DFT results

Q: What does DFT (r2SCAN) give for KCdAs (P4/nmm)?
A: The formation energy from the elements is -0.56 eV atom⁻¹.

Task: estimate the hybrid DFT (HSE06) result for NaSr7Ag8(AsO4)8 (No. 8).
Answer: formation energy from the elements -1.62 eV atom⁻¹

Task: estimate the r2SCAN+U result for beta-MoO3 (P21/c).
Answer: formation energy from the elements -1.90 eV atom⁻¹
As measured, MoO3 (phase not stated) has a formation enthalpy of -745.6 kJ/mol (298 K, nonstoichiometric compound).

Task: estimate the r2SCAN+rVV10 result for lanthanum antimonide (No. 123).
Answer: formation energy from the elements -1.23 eV atom⁻¹
In experiments on LaSb (Fm-3m), the formation enthalpy is -261.1 kJ/mol (300 K, direct-reaction isoperibol calorimetry).

Q: What does DFT (r2SCAN) give for NaPt4S8 (No. 166)?
A: The formation energy from the elements is -0.52 eV atom⁻¹.

Task: estimate the r2SCAN+rVV10 result for tin(II) monofluorophosphate (No. 14).
Answer: formation energy from the elements -2.28 eV atom⁻¹

Task: estimate the DFT (r2SCAN) result for Gd(OH)S (No. 11).
Answer: formation energy from the elements -2.23 eV atom⁻¹

Task: estimate the hybrid DFT (HSE06) result for Bi2SeS2 (R-3m).
Answer: formation energy from the elements -0.33 eV atom⁻¹

Q: What does DFT (r2SCAN) give for Sc2FeAl4Si2 (No. 139)?
A: The formation energy from the elements is -0.48 eV atom⁻¹.

Q: What does r2SCAN+rVV10 give for potassium zirconate (No. 62)?
A: The formation energy from the elements is -2.74 eV atom⁻¹.

Q: What does hybrid DFT (HSE06) give for YAl7N8 (No. 8)?
A: The formation energy from the elements is -1.40 eV atom⁻¹.

Task: estimate the DFT (r2SCAN) result for Mg4Sb2O9 (No. 165).
Answer: formation energy from the elements -2.38 eV atom⁻¹

Q: What does DFT (r2SCAN) give for Zn7TiTa8O28 (No. 1)?
A: The formation energy from the elements is -2.61 eV atom⁻¹.

Q: What does DFT (r2SCAN) give for zirconium monoarsenide (No. 225)?
A: The formation energy from the elements is -1.27 eV atom⁻¹.

Task: estimate the DFT (r2SCAN) result for BaSrCaWO6 (Pc).
Answer: formation energy from the elements -3.05 eV atom⁻¹

Task: estimate the hybrid DFT (HSE06) result for Zn3Al2S6 (R3).
Answer: formation energy from the elements -1.07 eV atom⁻¹

Task: estimate the r2SCANh result for DyFeO3 (Pnma).
Answer: formation energy from the elements -2.93 eV atom⁻¹
Measurements on DyFeO3 (Pnma) find a formation enthalpy of -1379 kJ/mol (compiled experimental thermochemistry).

Task: estimate the DFT (r2SCAN) result for scandium niobate (No. 15).
Answer: formation energy from the elements -3.33 eV atom⁻¹

Q: What does hybrid DFT (HSE06) give for Cu2SnSe2S (No. 9)?
A: The formation energy from the elements is -0.41 eV atom⁻¹.

Task: estimate the r2SCAN+rVV10 result for Bi2TeBr (No. 166).
Answer: formation energy from the elements -0.39 eV atom⁻¹

Q: What does DFT (r2SCAN) give for Th2Mo2C3 (No. 12)?
A: The formation energy from the elements is -0.39 eV atom⁻¹.

Task: estimate the r2SCAN+rVV10 result for Ba4P3 (No. 55).
Answer: formation energy from the elements -1.28 eV atom⁻¹

Task: estimate the DFT (r2SCAN) result for Rh2CdGe (P4/mmm).
Answer: formation energy from the elements -0.41 eV atom⁻¹

Q: What does hybrid DFT (HSE06) give for Zn2AlO2N (No. 186)?
A: The formation energy from the elements is -1.55 eV atom⁻¹.

Task: estimate the r2SCAN+rVV10 result for Gd2Ni2Al (Immm).
Answer: formation energy from the elements -0.46 eV atom⁻¹

Q: What does DFT (PBEsol) give for VCr2AlB4 (No. 47)?
A: The formation energy from the elements is -0.64 eV atom⁻¹.

Task: estimate the DFT (r2SCAN) result for Ir16O45(NO3) (No. 155) (no spin).
Answer: formation energy from the elements -0.56 eV atom⁻¹

Task: estimate the DFT (r2SCAN) result for InZr2S4 (P2/m).
Answer: formation energy from the elements -1.52 eV atom⁻¹

Q: What does DFT (r2SCAN) give for Ni28Si42O (No. 1) (no spin)?
A: The formation energy from the elements is -0.39 eV atom⁻¹.

Q: What does r2SCAN+rVV10 give for La2GaSb4 (No. 115)?
A: The formation energy from the elements is -0.91 eV atom⁻¹.

Q: What does HSE06+D3 give for YIn7Sb24S48 (No. 8)?
A: The formation energy from the elements is -0.34 eV atom⁻¹.

Task: estimate the hybrid DFT (HSE06) result for RaZrO3 (No. 221).
Answer: formation energy from the elements -3.33 eV atom⁻¹